Calculated properties

Formula	Symmetry	System	Functional	Result	experiment
hexagonal AlTi2N	P6_3/mmc, No. 194	-	LAK	aggregate shear modulus 133 GPa; E_iso 315 GPa; isotropic Poisson's ratio 0.187; elastic modulus C11 340 GPa; elastic modulus C12 70.7 GPa; elastic modulus C13 92.5 GPa	shear modulus = 112 GPa (ultrasonic pulse echo), Young's modulus = 285 GPa (polycrystal, resonant ultrasound spectroscopy), Poisson's ratio = 0.238 (ultrasonic pulse echo)
rock-salt TiC	Fm-3m	-	revPBE	aggregate shear modulus 174 GPa; E_iso 422 GPa; isotropic Poisson's ratio 0.210; elastic modulus C11 490 GPa; elastic modulus C12 119 GPa; elastic modulus C13 119 GPa	shear modulus = 186 GPa (single crystal, 298 K, carbon-deficient, C/Ti 0.91), Young's modulus = 448 GPa (bulk value), Poisson's ratio = 0.19 (face centered cubic), C11 = 513 GPa (halite, single crystal), C12 = 113 GPa
triclinic WCuO4	P-1, No. 2	-	revTPSS	aggregate shear modulus 51.7 GPa; E_iso 133 GPa; isotropic Poisson's ratio 0.287; elastic modulus C11 170 GPa; elastic modulus C12 103 GPa; elastic modulus C13 98.8 GPa	-
chalcopyrite SnZnP2	I-42d, No. 122	-	r2SCAN0	aggregate shear modulus 45.8 GPa; E_iso 115 GPa; isotropic Poisson's ratio 0.255; elastic modulus C11 118 GPa; elastic modulus C12 57.2 GPa; elastic modulus C13 57.9 GPa	-
rhombohedral FeBiO3	R3c, No. 161	-	r2SCANh	aggregate shear modulus 39.0 GPa; E_iso 104 GPa; isotropic Poisson's ratio 0.338; elastic modulus C11 228 GPa; elastic modulus C12 116 GPa; elastic modulus C13 41.6 GPa	C11 = 215 GPa (by acoustic pump-probe spectroscopy, on a single crystal)
Bi12TiO20	I23	-	r2SCANh	aggregate shear modulus 31.6 GPa; E_iso 81.3 GPa; isotropic Poisson's ratio 0.284; elastic modulus C11 130 GPa; elastic modulus C12 28.9 GPa; elastic modulus C13 28.9 GPa	C11 = 125 GPa (295 K), C12 = 28 GPa (295 K)
Mo	Im-3m	-	revPBE	aggregate shear modulus 116 GPa; E_iso 303 GPa; isotropic Poisson's ratio 0.301; elastic modulus C11 453 GPa; elastic modulus C12 154 GPa; elastic modulus C13 154 GPa	shear modulus = 116 GPa (bcc), Young's modulus = 330 GPa (bcc), Poisson's ratio = 0.32 (bcc, 298 K), C11 = 460 GPa (bcc), C12 = 163 GPa (body-centered cubic, quoted earlier experiment)
tetragonal NaBH4	P4_2/nmc, No. 137	-	optB86b-vdW	aggregate shear modulus 11.9 GPa; E_iso 30.2 GPa; isotropic Poisson's ratio 0.266	-
rhombohedral Bi2Te3	R-3m, No. 166	-	PBE+D3	aggregate shear modulus 23.0 GPa; E_iso 57.0 GPa; isotropic Poisson's ratio 0.240; elastic modulus C11 74.1 GPa; elastic modulus C12 17.9 GPa; elastic modulus C13 25.8 GPa	shear modulus = 18 GPa (polycrystal, 300 K, resonant ultrasound), Young's modulus = 32 GPa, C11 = 68.5 GPa (280 K, ultrasound), C12 = 21.8 GPa (280 K, ultrasound), C13 = 27.04 GPa (single crystal, 300 K)
perovskite KMgF3	Pm-3m	-	optB86b-vdW	aggregate shear modulus 48.0 GPa; E_iso 118 GPa; isotropic Poisson's ratio 0.227; elastic modulus C11 137 GPa; elastic modulus C12 39.2 GPa; elastic modulus C13 39.2 GPa	shear modulus = 48.75 GPa (cubic perovskite, 293 K, Hill average of single-crystal elastic constants, ultrasonic pulse), Poisson's ratio = 0.233 (perovskite, single crystal, 293 K, Hill average of single-crystal constants, ultrasonic pulse), C11 = 138 GPa, C12 = 44.1 GPa (298 K, ultrasonic pulse superposition)
O'3-NiNaO2	C2/m, No. 12	-	rev-vdW-DF2	aggregate shear modulus 68.7 GPa; E_iso 173 GPa; isotropic Poisson's ratio 0.257; elastic modulus C11 170 GPa; elastic modulus C12 92.7 GPa; elastic modulus C13 60.8 GPa	-
cubic HgTe	F-43m, No. 216	-	DFT (LDA)	aggregate shear modulus 15.2 GPa; E_iso 41.2 GPa; isotropic Poisson's ratio 0.355; elastic modulus C11 58.6 GPa; elastic modulus C12 41.8 GPa; elastic modulus C13 41.8 GPa	shear modulus = 14.6 GPa (290 K, Hill average from single-crystal stiffnesses), Young's modulus = 39.4 GPa (290 K, Hill average from single-crystal stiffnesses), Poisson's ratio = 0.35 (290 K, Hill average from single-crystal stiffnesses), C11 = 54.8 GPa (zincblende, 290 K), C12 = 36.6 GPa (zinc blende, 300 K)
tetragonal ZrSiS	P4/nmm, No. 129	-	r2SCANh	aggregate shear modulus 100 GPa; E_iso 242 GPa; isotropic Poisson's ratio 0.209; elastic modulus C11 282 GPa; elastic modulus C12 70.6 GPa; elastic modulus C13 80.1 GPa	-
alpha-AlO2H	-	-	rev-vdW-DF2	aggregate shear modulus 117 GPa; E_iso 279 GPa; isotropic Poisson's ratio 0.196; elastic modulus C11 330 GPa; elastic modulus C12 89.3 GPa; elastic modulus C13 76.6 GPa	shear modulus = 117.2 GPa (by Brillouin spectroscopy, on a single crystal)
orthorhombic perovskite GaLaO3	-	-	BLYP	aggregate shear modulus 68.8 GPa; E_iso 177 GPa; isotropic Poisson's ratio 0.288; elastic modulus C11 194 GPa; elastic modulus C12 96.4 GPa; elastic modulus C13 89.0 GPa	-
sillenite-type Bi12GeO20	-	-	optB86b-vdW	aggregate shear modulus 34.0 GPa; E_iso 86.1 GPa; isotropic Poisson's ratio 0.266; elastic modulus C11 126 GPa; elastic modulus C12 29.2 GPa; elastic modulus C13 29.2 GPa	shear modulus = 32 GPa, Young's modulus = 82 GPa, Poisson's ratio = 0.28, C11 = 128 GPa (single crystal, constant electric field), C12 = 30.5 GPa (single crystal, constant electric field)
bcc Li	-	-	RPBE	aggregate shear modulus 4.52 GPa; E_iso 12.2 GPa; isotropic Poisson's ratio 0.347; elastic modulus C11 14.5 GPa; elastic modulus C12 12.7 GPa; elastic modulus C13 12.7 GPa	shear modulus = 4.3 GPa (bcc), Young's modulus = 11.5 GPa (bcc), Poisson's ratio = 0.362, C11 = 13.5 GPa (cubic, single crystal, 298 K, adiabatic), C12 = 11.3 GPa (single crystal, 298 K)
orthorhombic Cr3C2	-	-	revPBE+D3	aggregate shear modulus 191 GPa; E_iso 484 GPa; isotropic Poisson's ratio 0.267; elastic modulus C11 537 GPa; elastic modulus C12 236 GPa; elastic modulus C13 241 GPa	shear modulus = 182 GPa (polycrystal, ultrasonic interferometry), Young's modulus = 373 GPa (orthorhombic, ceramic), Poisson's ratio = 0.22 (orthorhombic)
bertrandite Be4Si2O9H2	-	-	HSEsol	aggregate shear modulus 79.1 GPa; E_iso 174 GPa; isotropic Poisson's ratio 0.100; elastic modulus C11 228 GPa; elastic modulus C12 5.0 GPa; elastic modulus C13 23.7 GPa	-
spinel Ga2ZnO4	Fd-3m, No. 227	-	optB86b-vdW	aggregate shear modulus 79.3 GPa; E_iso 207 GPa; isotropic Poisson's ratio 0.306; elastic modulus C11 244 GPa; elastic modulus C12 145 GPa; elastic modulus C13 145 GPa	Young's modulus = 227 GPa (polycrystal)
Mn2Al3Si3O11(OH)3	P21/m	-	rev-vdW-DF2	aggregate shear modulus 77.4 GPa; E_iso 195 GPa; isotropic Poisson's ratio 0.262; elastic modulus C11 219 GPa; elastic modulus C12 89.2 GPa; elastic modulus C13 82.9 GPa	-
orthorhombic PbFeO4B	Pnma, No. 62	-	DFT-PBEsol	aggregate shear modulus 35.0 GPa; E_iso 89.2 GPa; isotropic Poisson's ratio 0.274; elastic modulus C11 61.0 GPa; elastic modulus C12 30.8 GPa; elastic modulus C13 66.9 GPa	-
rock-salt AgBr	Fm-3m, No. 225	-	vdW-DF3-opt2	aggregate shear modulus 10.3 GPa; E_iso 28.9 GPa; isotropic Poisson's ratio 0.399; elastic modulus C11 73.7 GPa; elastic modulus C12 35.0 GPa; elastic modulus C13 35.0 GPa	shear modulus = 8.8 GPa, Young's modulus = 25.3 GPa, Poisson's ratio = 0.401 (isotropic-solid value), C11 = 56.3 GPa (rock-salt, single crystal, 300 K), C12 = 33 GPa (rock-salt, single crystal, 300 K)
rock-salt SmTe	Fm-3m	4f electrons in the valence	PBE+U	aggregate shear modulus 21.8 GPa; E_iso 53.6 GPa; isotropic Poisson's ratio 0.227; elastic modulus C11 81.5 GPa; elastic modulus C12 8.2 GPa; elastic modulus C13 8.2 GPa	-